According to DFT (r2SCAN), Sc2Au4Cu2B in I4/mmm has a calculated electronic band gap of 0.00 eV. At the WC level, CsRbPtH2 in R3m shows a calculated electronic band gap of 2.61 eV. At the LDA (VWN) level, 3R graphite (carbon) (+3.38% shear strain between [1-100] and [11-20]) shows a calculated electronic band gap of 0.00 eV. In experiments on unstrained C (diamond, Fd-3m), the band gap is 5.5 eV (298 K). At the PBEsol+DMFT level, Ti2ZnAl in I4/mmm shows a calculated electronic band gap of 0.00 eV. At the hybrid DFT (HSE06) level, CsLiCdTe2 in I-4m2 shows a calculated electronic band gap of 2.39 eV. According to hybrid DFT (HSE06), calcium ferrite-type CaAl2O4 in Pnma has a calculated electronic band gap of 6.79 eV. According to vdW-DF-cx, BaSr2NiO4 in C2/c has a calculated electronic band gap of 0.46 eV. According to r2SCAN+D4, K4SeS5 in Cm has a calculated electronic band gap of 1.45 eV. At the DSH level, Sn4AsI5 in C2/m shows a calculated electronic band gap of 0.67 eV. At the DFT (PBEsol) level, K2RhO2F in P-3m1 shows a calculated electronic band gap of 1.28 eV. According to HISS, Mg3Zr4Al in P4/mmm has a calculated electronic band gap of 0.00 eV. According to hybrid DFT (HSE06), MoGeO2 in R-3m (-1% uniaxial strain along [11-20]) has a calculated electronic band gap of 0.00 eV. According to hybrid DFT (HSE06), Pb2MgSn3Se6 in C2/m has a calculated electronic band gap of 0.79 eV. According to LDA (VWN), Na2BrCl in Cmmm has a calculated electronic band gap of 4.09 eV. At the MN15 level, chalcopyrite magnesium silicon phosphide (at 1 GPa) shows a calculated electronic band gap of 3.14 eV. In the lab, MgSiP2 (chalcopyrite, I-42d) at ambient pressure shows a band gap of 2.34 eV (UV-vis-NIR transmittance). At the HSE06+D3(BJ) level, ZrSn3S7Se in P3m1 (+2.25% shear strain between [11-20] and [1-100]) shows a calculated electronic band gap of 1.17 eV. At the hybrid DFT (HSE06) level, RbK2LuBr6 in R3 shows a calculated electronic band gap of 5.68 eV. At the PBEsol+DMFT level, NbSn2PtSe8 in P2/m shows a calculated electronic band gap of 0.00 eV. According to PBE0, zinc-blende magnesium selenide in F-43m (-2.25% biaxial strain in the (110) plane, other dimensions held) has a calculated electronic band gap of 4.44 eV. Measurements on unstrained MgSe (zincblende, F-43m) find a band gap of 4.0 eV. At the hybrid DFT (HSE06) level, SnO (tin monoxide) in P213 shows a calculated electronic band gap of 2.92 eV. Experimentally, SnO (P4/nmm) has a band gap of 0.7 eV (indirect, optical absorption). At the DFT (PBEsol) level, InAlBP3 in Cm (-1.2% uniaxial strain along [010]) shows a calculated electronic band gap of 0.43 eV. At the DFT (r2SCAN) level, Na2In2S3Se in C2 (on the lattice of Ag2In2S3Se) shows a calculated electronic band gap of 2.63 eV. Experiment gives unstrained NaInS1.5Se0.5 (alloy, R-3m) a band gap of 2.89 eV (optical reflectance). At the GLLB-SC level, β-tin nitride in P63/m shows a calculated electronic band gap of 1.23 eV. When Sn3N4 (γ, spinel, Fd-3m) is measured, the band gap is 1.55 eV. According to HSE06+D3(BJ), 2H-niobium disulfide in P63/mmc (-1.2% biaxial strain in the (0001) plane) has a calculated electronic band gap of 0.00 eV. In the lab, unstrained NbS2 (2H, P63/mmc) shows a band gap of 0 eV (a metal, no gap).